GFN1-xTB (tight binding) predicts that Ge5C3 [P-43m] has a volume of 15 Å³ per atom.

DFT (PBEsol) predicts that Cd₂HgSeTe₂ (112̄0) [P3m1] (6.8 Å thick film) has a surface energy of 0.3 J/m².

DFT-LDA predicts that Cd6SeSTe4 [P3] has a volume of 30 Å³ per atom.

GLLB-SC predicts that AlInP₂ [P4̄m2] has a mean electron mass of 0.33 electron masses.

PBE+rVV10L predicts that Si₂CGe [Cm] has a density of states within about 0.4 eV of the Fermi level of 0.136 states/eV per atom.

Experimentally, bulk LaNbO4 (monoclinic fergusonite, C2/c) has a band gap of 4.35 eV (powder, UV-vis diffuse reflectance). PBE0@PBE gives tetragonal LaNbO₄ (001) (11.5 Å thick film) a theoretical band gap of 6.7 eV.

DFT-LDA gives the neutral O vacancy (5-fold site) in CaIrO₃ [Cmcm] (30-atom supercell, referenced to the pure elements) (remark: doubtful: it includes the strain energy of another functional's geometry) a defect formation energy of 4.0 eV.

DFT (PBEsol) gives GaAl₃P₃As [Pmm2] a theoretical widest gap near the Fermi level of 1.308 eV and a theoretical gap between filled and empty levels of 1.308 eV.

DFT (PBEsol) predicts that MgCd2Zn3O6 [R3] has a mean electron mass of 0.13 electron masses.

DFT (PBE) predicts that In2Al3GaN6 [Cm] has an energy of mixing from InGa2N3 and InAl2N3 in the Cm structure of 0.360 meV/atom.

DFT (PBEsol) predicts that RuCoAl (001) [Cmcm] (10.6 Å thick film) has a work function of 4.8 eV.

DFT (PBEsol) predicts that Na incorporated on the Ca sublattice in tr6-CaSi₂ (1 of 8 replaced) has a lattice constant a of 3.841 Å, a lattice constant c of 30.16 Å, a mean distance from the doped site to its 7 nearest neighbours of 3.037 Å and a change in volume per atom of 0.507 %.

MACE-MPA-0 (machine-learned potential) predicts that TaNbSi [P3m1] has a lowest optical phonon at the zone centre (negative if imaginary) of 94.97 cm⁻¹.

DFT (PBE) gives InGaNAs [P3m1] a density of states within about 0.4 eV of the Fermi level of 0.119 states/eV per atom.

When ZnO (P63mc) is measured, the volume is 11.90 Å³/atom (293 K, diffraction). DFT (PBEsol) gives ZnO [F-43m] a volume of 12 Å³ per atom.

DFT (PBEsol) gives RuNiAl₂ (110) [P4/mmm] (8.4 Å thick film) a density of states within about 0.2 eV of the Fermi level of 0.550 states/eV per atom.

DFT (PBE) gives PtGe₂ (100) [Pnnm] (11.7 Å thick film) a work function of 4.7 eV.

r2SCAN meta-GGA gives NiAl₅ (100) [C2/m] (13.3 Å thick film) a density of states within about 0.2 eV of the Fermi level of 0.432 states/eV per atom.

r2SCAN meta-GGA gives a freestanding sheet of TaMo₃Se₅S₃ (remark: doubtful: it includes the strain energy of another functional's geometry) an energy of formation of -0.8 eV per atom.

Measurements on unstrained SiO2 (amorphous, fused silica) find a band gap of 9.0 eV (298 K). HSE06 hybrid DFT predicts that beta-cristobalite SiO2 [I-42d] (under +1% of biaxial strain in the (001) plane) has a theoretical widest gap near the Fermi level of 7.477 eV and a theoretical gap between filled and empty levels of 7.477 eV.

DFT (PBE) gives TaWMo (010) [Fmm2] (4.5 Å thick film) a theoretical band gap of 0.0 eV.

DFT-LDA gives InGaAsSb [R3m] a lattice constant a of 4.269 Å and a lattice constant c of 21.16 Å.

PW91 gives GeSi₅ (112̄0) [P3m1] (hydrogen-terminated film, 5.9 Å thick) a theoretical band gap of 1.5 eV.

EAM (force field) gives PtAu [P4/mmm] a volume of 17 Å³ per atom.

r2SCAN meta-GGA gives a sheet of MoTe4Br [P-1] (2 layers) a mean electron mass of 0.40 electron masses.

r2SCAN meta-GGA predicts that AgCu₂Sn (001) [Cmcm] (4.4 Å thick film) has a surface energy of 0.9 J/m².

DFT (PBEsol) gives HfZrO₄ (010) [Cmmm] (13.8 Å thick film) a surface energy of 1.1 J/m².

HSE06 hybrid DFT gives a sheet of Ge3Bi3SbAs2Se12 (remark: doubtful: it includes the strain energy of another functional's geometry) an energy of mixing from GeBiSbSe4 and GeBiAsSe4 as such sheets of -12.02 meV/atom.

DFT (PBE) gives a (001)-cut slab of Na₂CuInP₂ (approx. thickness 7 Å, Hg instead of the outermost Na) a mean distance to the nearest neighbour of 2.827 Å, a height between the outermost atoms of 6.224 Å and a distance from a replaced site to the nearest atom of the rest of the film of 3.314 Å.

When LiNbO3 (R3c) is measured, the electron affinity is 1.5 eV. DFT (PBE) predicts that the (11-20) surface of ferroelectric LiNbO3 [R3c] (5.1 Å film) has an electron affinity of 2.7 eV.

DFT (PBEsol) predicts that a neutral As vacancy (next to 1 Al and 3 B) in Al4B2As3Sb3 [P3m1] (36-atom cell) (remark: doubtful) has a net spin moment of the cell of 0.325 μB and a largest spin moment on one atom of 0.040 μB.

rev-vdW-DF2 gives corundum-type In₂O₃ (0001) [R3̄c] (4.9 Å thick film) (remark: doubtful: it includes the strain energy of another functional's geometry) a surface energy of 1.3 J/m².